DFT results

LDA (VWN) gives TaMo2B2 (space group P4/mbm, #127) a N(E) within ~0.2 eV of EF of 0.496 states/eV per atom.

PBEsol gives W2TiVO8 (space group Cmmm, #65) (remark: not the ground state) a N(E) within ~0.4 eV of EF of 0.395 states/eV per atom, an electron spin polarization in an energy window around EF of 15.93 % and a largest atomic spin magnetic moment of 1.210 μB.

evGW0@PBEsol gives MgZn5S6 (space group C222, #21) a calculated minimum direct energy gap of 3.693 eV and a median optical transition energy of 7.772 eV.

LDA predicts that VZrPt2S8 (space group P3m1, #156) has a net spin moment of 0.09 Bohr magnetons per atom.

rMS-RPBEl gives wurtzite InAs (space group P63mc, #186) (+2% uniaxial deformation along [0001]) a strain-induced change in total energy of 3.476 meV per atom and a uniaxial tensile stress (negative in compression) of 1.912 GPa.

r²SCAN predicts that Y3SiC (space group Pm-3m, #221) has a formation energy per atom of -0.63 eV per atom.

mBEEF gives Cs2HfF6 (space group Fm-3m, #225) an electron band mass of 0.52 m₀.

r²SCAN gives BaTeP2O8 (space group C2/m) a cell volume per atom of 14.9 Å^3/atom.

r²SCAN predicts that Nb3Mo2Cu (space group Cmmm, #65) has a cell volume per atom of 16.3 Å^3/atom.

Measurements on C10H10Br4 (P21/c) at ambient pressure find a volume of 12.87 Å³/atom (298 K, diffraction). MACE-MPA-0+D3(BJ) (machine-learned potential) gives C10H10Br4 (space group P21/c) (at 4 GPa) a cell volume per atom of 11.3 Å^3/atom.

r²SCAN gives InPSTe2 (space group Imm2) (at 1 GPa) a lattice parameter along the a axis of 3.960 angstrom, a unit-cell edge length b of 5.714 angstrom, a c-axis lattice parameter of 23.45 angstrom, a crystal density of 5.421 g/cc, a mean nearest-neighbor separation of 2.696 angstrom and a shortest S nearest-neighbour distance of 2.618 angstrom.

TM predicts that Ni2CoCuIn2 (space group P3m1, #156) (-1.5% equibiaxial strain in (0001)) has a N(E) within ~0.2 eV of EF of 0.549 states/eV per atom, an electron spin polarization in an energy window around EF of -16.81 % and a largest atomic spin magnetic moment of 1.055 μB.

PBEsol gives GeSnC (space group Imma, #74) a cell volume per atom of 19.4 Å^3/atom.

r²SCAN gives AuAlGeSe4 (space group I-4, #82) (lattice fixed to that of AuAlSiSe4) a c33 of 67.36 GPa, a c44 of 25.74 GPa, a Poisson's ratio (Hill) of 0.306, a speed of sound (longitudinal, polycrystalline) of 3.531 km/s, a transverse elastic wave velocity in the polycrystal of 1.866 km/s and a Debye temperature ΘD from the average sound velocity of 214.6 K.

r²SCAN gives Rb2SnSb2 (space group Ibam, #72) a bulk modulus B0 of 15 GPa.

r²SCAN+D3(BJ) predicts that C6H6BFO2 (space group P21/c, #14) (+1% equibiaxial strain in (010)) has a calculated minimum direct energy gap of 4.110 eV.

PBEsol gives Cu3SbTe4 (space group I-42m) (+2% biaxial strain in the (001) plane) a N(E) within ~0.2 eV of EF of 0.374 states/eV per atom, a strain-induced change in total energy of 3.941 meV per atom and an average in-plane normal stress (+ tensile, − compressive) of 1.170 GPa.

rev-vdW-DF2 predicts that ordered MoS0.5SeTe0.5 (space group P3m1, #156) (+2% equibiaxial strain in (0001)) has a cell volume per atom of 21.6 Å^3/atom.

MACE-MPA-0 (machine-learned potential) gives Sc3YSe3S3 (space group R3) a formation energy per atom of -1.82 eV per atom.

MACE-MPA-0 (machine-learned potential) gives CuPd2In2 (space group P-3m1, #164) a G_VRH of 21.09 GPa, a VRH Young's modulus of 58.43 GPa, a c11 of 110.9 GPa, a c12 of 78.13 GPa, a c13 of 55.43 GPa and a c33 of 170.8 GPa.

PET-OMAD-S+D3(BJ) (machine-learned potential) predicts that C3H9ClGe (space group P21/m, #11) has a cell volume per atom of 10.4 Å^3/atom.

PBEsol gives In7P3As3Sb (space group Imm2, #44) (+3.38% [100]/[001] shear strain) (remark: doubtful: the gap is so narrow that the bands may be crossed or inverted) a calculated minimum direct energy gap of 0.037 eV.

r²SCAN+D3(BJ) predicts that FeN3O3Br (space group P63mc, #186) (remark: doubtful) has a directionally averaged hole effective mass (harmonic mean) of 4.081 m₀.

PET-OMat-S (machine-learned potential) predicts that V2CSb (space group P63/mmc, #194) (lattice fixed to that of Ti2CSb) has a c44 of 6.37 GPa and a Poisson's ratio (Hill) of 0.365.